Computed values

W3MoS8 (P-6m2, #187), biaxial ε∥ = -1.5%, (0001) plane | DFT (LDA) | volume 16.5 Å^3/atom
MoWS4, two-dimensional crystal | LAK | calculated direct band gap 1.884 eV
MoRu (P-3m1, #164) | DFT-PBEsol (remark: doubtful: it includes the strain energy of another functional's geometry) | heat of formation 0.14 eV per atom
rubidium chloride (Pm-3m, #221), biaxial ε∥ = -2.4%, (110) plane | GW (G0W0 from PBEsol) | calculated direct band gap 7.818 eV [lab value: unstrained RbCl (NaCl type, Fm-3m): band gap = 8.2 eV]
CoNi3Si2 (P2_1/m, #11) | DFT (LDA) | volume 10.3 Å^3/atom
CoNi3B2 (Fmm2), +1.5% biaxial strain in the (001) plane, other dimensions held | DFT-PBE | magnetization M 0.16 Bohr magnetons per atom
Ag2CuSn (Pmn2_1, #31), biaxial ε∥ = -0.8%, (100) plane | DFT-PBEsol | longest Cu–neighbour distance in the first coordination sphere 2.922 Å | relative change in the (100) interplanar spacing 0.918 %
ZnAuInO4 (R3m) | DFT-PBEsol | heat of formation -0.88 eV per atom
Gd2RuAgO6 (P2_1/c, #14) | PBE+U | magnetization M 0.00 Bohr magnetons per atom
MoReSn2S8 (Pmm2), -0.5% uniaxial strain along [001] | DFT (LDA) | density of states N(E) averaged over approximately EF ± 0.4 eV 0.345 states/eV per atom
SrPbZrTiO6 (P4mm, #99) | DFT-PBEsol (remark: doubtful) | electron effective mass m* 0.75 m_e
LiBe2CdGe (P4/nmm, #129) | PET-OMAD-S (machine-learned potential) (remark: without LO-TO splitting) | ω_max(Γ) 529 cm⁻¹
Pb2SSe (R-3m, #166), biaxial ε∥ = +1%, (0001) plane | DFT-PBE | lowest zone-center optical phonon frequency (negative if imaginary) 42.76 cm⁻¹
YSc2N3 (C2/m, #12), biaxial ε∥ = -0.5%, (100) plane | DFT-PBE | longest Sc–neighbour distance in the first coordination sphere 2.325 Å | relative change in the (100) interplanar spacing 0.225 %
Ga7P3Sb4 (R3m), +2% uniaxial strain along [0001], other dimensions held | DFT-PBEsol | energy relative to the unstrained structure 3.632 meV atom⁻¹ | σ (uniaxial, tension positive) 2.469 GPa
3C-silicon carbide, pressure: 10 GPa | DFT-PBE (remark: without LO-TO splitting) | ω_max(Γ) 816 cm⁻¹ [lab value: SiC (3C (zinc blende), F-43m) at ambient pressure: highest zone-centre phonon = 797.5 cm⁻¹ (292 K, FTIR reflectance)]
MgCd2O3 (P3m1), at 16 GPa | DFT-PBEsol | cell parameter a 3.242 Å | c 8.573 Å | D_calc 6.324 g/cm^3 | mean nearest-neighbor separation 1.992 Å | mean Cd-site bond distance (CN = 4) 2.109 Å
Ag2Cu3NiSn2 (Pm, #6), biaxial ε∥ = +3%, (100) plane | DFT-PBE | volume 16.2 Å^3/atom
SnSi7 (P3m1, #156), under biaxial strain of +2% in the (0001) plane, other dimensions fixed | optB88-vdW | density of states N(E) averaged over approximately EF ± 0.2 eV 0.070 states/eV per atom
Cd2STe (P3m1, #156), P3m1-ordered, unlike-pair fraction 12% | DFT-r2SCAN | heat of formation -0.63 eV per atom
InBN2 (R3, #146) | DFT (LDA) | density of states N(E) averaged over approximately EF ± 0.4 eV 0.056 states/eV per atom
HfMo2N3 (C2/m, #12), C2/m-ordered, unlike-pair fraction 33% | SCAN (remark: doubtful: it includes the strain energy of another functional's geometry) | heat of formation -0.86 eV per atom
wurtzite cadmium sulfide (P6_3mc, #186) | SevenNet-l3i5 (machine-learned potential) (remark: without LO-TO splitting) | ω_max(Γ) 273 cm⁻¹ [lab value: CdS (F-43m): highest zone-centre phonon = 246 cm⁻¹ (film, 4.1 nm, 100 K, in situ resonant Raman)]
LaYTa2O8 (P2, #3) | HSE06@PBE | calculated direct band gap 6.082 eV